First-principles data

Br7 Nb3 S1 (#156) / r2SCAN+rVV10 / formation energy -1.2 eV/atom
LiZnN (P63mc) / rev-vdW-DF2 / formation energy -0.3 eV/atom; vs lab value: LiZnN (F-43m): formation enthalpy = -137 kJ/mol (powder, high-temperature oxide melt drop solution calorimetry)
Br2 I3 K1 (#11) / r2SCAN / formation energy -0.7 eV/atom
Ac1 Ge1 Na1 S4 (#4) / PBEsol / formation energy -1.2 eV/atom
Ba1 Cu1 Sb1 Se3 (#63) / HSE06 / formation energy -1.0 eV/atom
Hg3 Mo1 O6 (#160) / r2SCAN+D4 / formation energy -1.0 eV/atom
Gd1 H4 Re1 (#63) / r2SCAN / formation energy -0.3 eV/atom
Al1 Ga1 Li2 O4 (#10) / HSE06 / formation energy -2.4 eV/atom
Au2 Ba1 Ca1 (#59) / r2SCAN / formation energy -0.8 eV/atom
As1 Cs2 P1 Zn2 (#187) / r2SCAN+rVV10 / formation energy -0.6 eV/atom
Al4 Ca4 H3 Si4 (#156) / r2SCAN / formation energy -0.4 eV/atom
Bi3 Li2 Rh3 (#193) / PBE / formation energy -0.3 eV/atom
Ca3 Pb1 Se1 (#221) / r2SCAN+rVV10 / formation energy -1.1 eV/atom
NaNdTi2O6 (P-1) / r2SCAN / formation energy -3.3 eV/atom
MoO3·H2O (#4), no spin / r2SCAN+rVV10 / formation energy -1.6 eV/atom; vs lab value: H2MoO4 (white, P-1): formation enthalpy = -1.549 eV/atom (298 K)
NiAs-type ZrTe / PBE / formation energy -0.9 eV/atom
YTh (R-3m) / r2SCAN / formation energy 0.1 eV/atom
Ge4 S7 Se1 Sr4 (#4) / r2SCAN+rVV10 / formation energy -1.4 eV/atom
Be2 Li1 Pd1 (#225) / r2SCAN / formation energy -0.3 eV/atom
Au1 Ba3 (#71) / r2SCAN / formation energy -0.4 eV/atom
Cl6 O1 Te1 W1 (#5) / r2SCAN+rVV10 / formation energy -1.1 eV/atom
Cs1 Nb3 S6 (#189) / r2SCAN / formation energy -1.4 eV/atom
As1 Au1 Ba1 (#194) / r2SCAN+rVV10 / formation energy -1.1 eV/atom
MgNiN (P-6m2) / r2SCAN+rVV10 / formation energy -0.4 eV/atom